Simulation summary

[DFT-PBEsol] rhombohedral AgAuBiPd [R-3m], external pressure of 5 GPa: V/N = 18.0 Å3/atom
[DFT (LDA)] rhombohedral Sc2SnTe4 [R-3m]: V/N = 28.9 Å3/atom
[SevenNet-0 (machine-learned potential)] cubic NiW3 [Fm-3m]: V/N = 15.0 Å3/atom
[rev-vdW-DF2] CrMnCl6 [R3]: V/N = 22.0 Å3/atom
[DFT (LDA)] monoclinic ordered Sn0.625Ge0.375O [Cm], external pressure of 0.5 GPa: V/N = 15.3 Å3/atom
[MACE-MPA-0 (machine-learned potential)] orthorhombic ordered Ba0.5Sr0.5ZrO3 [Pmm2], -3% [001] uniaxial strain: V/N = 14.9 Å3/atom
[DFT-PBEsol] LaNi3 [R-3m]: V/N = 14.6 Å3/atom; vs expt.: volume = 15.56 Å³/atom (diffraction)
[rVV10] CsCl-type IrLu: V/N = 19.4 Å3/atom; vs expt.: volume = 18.46 Å³/atom (diffraction)
[MACE-MPA-0 (machine-learned potential)] rhombohedral ordered Sn0.25Ge0.625Si0.125 [R3m]: V/N = 25.7 Å3/atom
[PET-MAD-S 1.6+D3(BJ) (machine-learned potential)] rhombohedral I6SbY [R3]: V/N = 41.7 Å3/atom
[DFT-PBE] calcite-type BGaO3, +3% (0001) biaxial strain: V/N = 9.3 Å3/atom; vs expt.: unstrained BGaO3 (R-3c): volume = 8.53 Å³/atom (100 K, diffraction)
[rVV10] orthorhombic C3SiSn4 [Pmm2], external pressure of 2 GPa: V/N = 18.9 Å3/atom